Within PBEsol, Zn₂As₂O₇ (zinc pyroarsenate) [C2/m] (+1% biaxial strain in the (010) plane) is found to have a directional harmonic mean hole mass ⟨1/mh*⟩⁻¹ of 1.840 m_e, a strain energy of 0.942 meV atom⁻¹ and a mean in-plane normal stress in the tension-positive convention of 1.440 GPa.
NaAuCl₂ [Amm2] (on the lattice of NaAgCl2) was studied in PBE+D4 (remark: doubtful), where its electronic DOS in a window of about ±0.2 eV centered on the Fermi energy equals 0.034 states/eV per atom.
Al2PAs [R3m] was studied in HSE06, where its calculated direct band gap equals 2.924 eV.
AuInO2 [P63/mmc] (+1.2% uniaxial strain along [11-20]) was studied in PBEsol, where its lattice parameter c equals 12.30 Å, its crystallographic density Dx equals 9.679 g cm⁻³, its average distance from each atom to its closest neighbor equals 2.070 Å, its smallest first-neighbour distance of oxygen equals 2.034 Å, its distance from O to its farthest first-shell neighbor equals 2.190 Å and its mean transverse normal strain equals -0.323 %.
ordered Mn₃Ga₀.₅Al₀.₅ [Cmmm] was studied in PET-OMat-S (machine-learned potential), where its ΔHf equals -0.12 eV atom⁻¹.
Within PBE, Y₂Re₄SiGeC₂ [Amm2] is found to have an electronic DOS in a window of about ±0.2 eV centered on the Fermi energy of 0.471 states/eV per atom.
Within PBEsol, ordered Hg₀.₅Cd₀.₅Se [P3m1] is found to have a wavenumber of the lowest-lying optical phonon at the Brillouin zone centre (negative if imaginary) of 24.74 1/cm.
Within GFN1-xTB (tight binding), GeSi3 [P-4m2] (+3% biaxial strain in the (100) plane, other dimensions held) (remark: without LO-TO splitting) is found to have a highest-frequency Γ mode without LO–TO splitting of 394 1/cm. As measured, Si0.75Ge0.25 (diamond-type random alloy, Fd-3m) has a highest zone-centre phonon of 502 cm⁻¹ (film, 300 K, Raman scattering).